First-principles data

compound & symmetry & system & measured & theory & remark & result \\
\hline
NbTaB$_{4}$ & Cmmm & - & - & r2SCAN meta-GGA & - & formation enthalpy -0.72 eV per atom \\
Ti$_{3}$Se$_{2}$Te$_{4}$ & P$\bar{3}$m1 & - & - & rVV10 & - & crystal density 5.766 g cm⁻³; avg. NN distance r$_{NN}$ 2.731 angstrom; cell parameter a 3.733 angstrom; c-axis length 19.38 angstrom; mean distance between the titanium site and the 6 closest atoms 2.731 angstrom \\
CoIrZrHf & F$\bar{4}$3m & - & - & r2SCAN meta-GGA & not the ground state & Θ$_{D}$ (elastic) 312.4 K \\
InLaS$_{2}$ & R$\bar{3}$m & -3% equibiaxial strain in (0001) & - & HSE06 hybrid DFT & - & average volume per atom 28.0 A^3/atom \\
UAsS & I4/mmm & - & UAsS (P4/nmm): ordered moment = 1.14 μB (for U, neutron diffraction) & PBEsol+SOC & doubtful & electronic DOS in a window of about ±0.2 eV centered on the Fermi energy 1.304 states/eV per atom; highest spin magnetic moment among all atomic sites 1.421 Bohr magnetons; largest magnitude of the atomic orbital moment μ$_{L}$ 1.825 Bohr magnetons \\
Hg2Mg3S4Se & I-4m2 & - & - & r2SCAN meta-GGA & - & calculated band gap 1.74 eV \\
C$_{8}$H$_{6}$Te$_{2}$ & P2$_{1}$/c & - & - & r2SCAN+D4 & - & minimum optical phonon frequency ω$_{min}$ at the Γ point (imaginary modes negative) 29.45 cm^-1; average electronic part of the relative permittivity 3.867; zero-frequency electronic refractive index (directional average) 1.967 \\
RuMn$_{4}$Hf$_{5}$ & P4/mmm & - & - & HSE06 hybrid DFT & doubtful: it relaxed to a cell whose proportions differ from the given one's by over 8% & formation enthalpy 0.03 eV per atom \\
GdKTe$_{2}$ & R$\bar{3}$m & +1% uniaxial deformation along [1$\bar{1}$00] & unstrained GdKTe2 (R-3m): volume = 35.66 Å³/atom (diffraction) & SevenNet-0 (machine-learned potential) & - & average volume per atom 37.3 A^3/atom \\
YTiPt6 & P4/mmm & - & - & r2SCAN+SOC & - & formation enthalpy -0.97 eV per atom \\
FeRuCaP$_{2}$ & I$\bar{4}$m2 & - & - & DFT (PBEsol) & - & average volume per atom 14.8 A^3/atom \\
Al$_{2}$B$_{3}$As$_{3}$Sb$_{2}$ & Imm2 & +3% uniaxial deformation along [010] & - & DFT (PBEsol) & - & average volume per atom 19.0 A^3/atom \\
SiCl$_{2}$F$_{3}$I & Cmce & - & - & r2SCAN+D3(BJ) & without LO-TO splitting & highest optical phonon frequency at Γ 1023 cm^-1 \\
HgPbSe$_{2}$ & Amm2 & at 2 GPa & - & DFT-LDA & - & average volume per atom 23.5 A^3/atom \\
Pd$_{2}$ZrMg & Cmmm & - & - & r2SCAN meta-GGA & - & crystal density 7.815 g cm⁻³; avg. NN distance r$_{NN}$ 2.823 angstrom \\
CsBiSe$_{2}$ & R$\bar{3}$m & lattice fixed to that of SmCsSe$_{2}$ & - & DFT (PBEsol) & - & modulus of rigidity (Hill average) 19.33 GPa; aggregate Young's modulus Y (VRH) 49.11 GPa; elastic stiffness coefficient c$_{11}$ 60.59 GPa; elastic stiffness coefficient c$_{12}$ 16.66 GPa; elastic stiffness coefficient c$_{13}$ 26.19 GPa \\
1T-titanium disulfide & P$\bar{3}$m1 & -1% uniaxial deformation along [0001] & - & rev-vdW-DF2 & - & electronic DOS in a window of about ±0.2 eV centered on the Fermi energy 0.184 states/eV per atom; mean carrier speed at the Fermi energy 2.924 10⁵ m/s; E$_{strain}$ 0.420 meV atom⁻¹; longitudinal stress in uniaxial tension (+) or compression (−) -0.454 GPa \\
Co$_{3}$NbTe$_{4}$ & P$\bar{4}$3m & - & - & SG4 & without LO-TO splitting & highest optical phonon frequency at Γ 267 cm^-1 \\
ReSnSe$_{4}$ & C2/m & - & - & HSE06 hybrid DFT & doubtful: it includes the strain energy of another functional's geometry & formation enthalpy -0.24 eV per atom \\
NbTaSr$_{4}$O$_{9}$ & P3c1 & - & - & HSE06 hybrid DFT & - & calculated lowest direct band-gap energy E$_{dir}$ 5.632 eV \\
Mo$_{2}$VSi$_{3}$C$_{6}$ & P3m1 & - & - & MACE-MPA-0 (machine-learned potential) & without LO-TO splitting & highest optical phonon frequency at Γ 802 cm^-1 \\
Fe$_{3}$RhTa$_{4}$ & P4/mmm & - & - & r2SCAN meta-GGA & - & electronic DOS in a window of about ±0.2 eV centered on the Fermi energy 0.788 states/eV per atom; spin polarization ratio near the Fermi energy 37.75 %; modulus of rigidity (Hill average) 66.45 GPa; aggregate Young's modulus Y (VRH) 181.1 GPa; elastic stiffness coefficient c$_{11}$ 306.5 GPa; elastic stiffness coefficient c$_{12}$ 175.9 GPa \\
Ti4W5 & P-3m1 & -1% biaxial strain in the (10-10) plane & - & r2SCAN meta-GGA & - & average volume per atom 15.8 A^3/atom \\
Ag$_{3}$Pt$_{3}$La$_{2}$ & Amm2 & +3.6% equibiaxial strain in (001), other strain components zero & - & PET-OMat-S (machine-learned potential) & - & E$_{strain}$ 31.57 meV atom⁻¹; mean in-plane normal stress in the tension-positive convention 5.920 GPa \\
NaCl-type tin telluride & - & +1% uniaxial deformation along [111] & - & TM & - & E$_{strain}$ 0.282 meV atom⁻¹; longitudinal stress in uniaxial tension (+) or compression (−) 0.389 GPa \\
AgSmTe$_{2}$ & R$\bar{3}$m & - & - & rMS-RPBEl & - & electronic DOS in a window of about ±0.2 eV centered on the Fermi energy 1.319 states/eV per atom; mean carrier speed at the Fermi energy 1.665 10⁵ m/s; spin polarization ratio near the Fermi energy 76.77 %; highest spin magnetic moment among all atomic sites 5.324 Bohr magnetons \\
TaRb$_{2}$Br$_{6}$ & Fm$\bar{3}$m & lattice fixed to that of Cs$_{2}$TaBr$_{6}$ & - & HSE06 hybrid DFT & - & calculated band gap 0.00 eV \\
RhSr$_{2}$H$_{5}$ & I4mm & - & - & HSE06 hybrid DFT & - & calculated lowest direct band-gap energy E$_{dir}$ 1.239 eV \\
NiPtZr$_{2}$ & P2$_{1}$/m & - & - & PET-OMat-S (machine-learned potential) & - & modulus of rigidity (Hill average) 41.70 GPa; aggregate Young's modulus Y (VRH) 114.4 GPa; Poisson's ratio (Hill) 0.371; polycrystalline longitudinal sound velocity 4.514 km/s; speed of sound (shear waves, polycrystal) 2.042 km/s; Θ$_{D}$ (elastic) 261.1 K \\
HfSi$_{2}$O$_{6}$ & C222 & at 5 GPa & - & DFT (PBEsol) & - & average volume per atom 16.2 A^3/atom \\
Au$_{3}$Co$_{3}$Fe & Cm & - & - & EAM (force field) & - & average volume per atom 13.6 A^3/atom \\
vanadium pentasulfide & Pmmn & - & - & r2SCAN+D3(BJ) & - & formation enthalpy -0.68 eV per atom \\